DFT results

BC8 Si, -1.6% biaxial strain in the (001) plane by DFT-HSE06 -> volume 18 Å³ per atom [measured: unstrained Si (Ia-3): volume 18.26 Å³/atom (diffraction)]
Cu2SnTe3 (Cm, no. 8) by DFT-HSE06 -> volume 29 Å³ per atom
Mg2PbSe2S (C2/m, no. 12) by DFT (LDA) -> volume 21 Å³ per atom
Ti2TaW3 (Cmmm, no. 65) by DFT-HSE06 -> volume 16 Å³ per atom
AuPS2 (Pm, no. 6) by r²SCAN+D3(BJ) -> volume 22 Å³ per atom
InNiSb (F-43m, no. 216) by DFT-HSE06 -> volume 20 Å³ per atom
AlGaPSb (Cc, no. 9) by DFT-PBEsol -> volume 24 Å³ per atom
K2AgSbO4 (I-4), +2% biaxial strain in the (001) plane by DFT-PBEsol -> volume 18 Å³ per atom
Pb8S3Se4Te (R3m, no. 160) by DFT-r2SCAN -> volume 29 Å³ per atom